First-principles data

Calculations on Ge3Si3N8 in Pm (+1.5% biaxial strain in the (100) plane) with PET-OMat-S (machine-learned potential) yield a cell volume per atom of 11.8 Å³/atom.
Calculations on SiO2 (silicon dioxide) in Cmcm with non-SCC DFTB (tight binding) yield a cell volume per atom of 16.9 Å³/atom. Experimentally, SiO2 (P3121) has a volume of 12.58 Å³/atom (diffraction).
Calculations on HfIrSi2 in Pmma with PET-OMat-S (machine-learned potential) yield a cell volume per atom of 16.0 Å³/atom.
With DFT-LDA, we obtain for periclase (magnesia) (+3% biaxial strain in the (111) plane) a cell volume per atom of 9.5 Å³/atom. Experiment gives unstrained MgO (Fm-3m) a volume of 9.34 Å³/atom (diffraction).
With r2SCAN meta-GGA, we obtain for HCoO2 in Cmcm a cell volume per atom of 7.5 Å³/atom. Experiment gives HCoO2 (P63/mmc) a volume of 7.77 Å³/atom (diffraction).
With DFT (PBE), we obtain for Mg2SSe in P3m1 a cell volume per atom of 24.9 Å³/atom.
With PET-OMAD-S+D3(BJ) (machine-learned potential), we obtain for Al3B3N4As2 in P3m1 (at 1.5 GPa) a cell volume per atom of 11.2 Å³/atom.
Calculations on WHf2SiO8 in Pm with DFT (PBEsol) yield a cell volume per atom of 10.9 Å³/atom.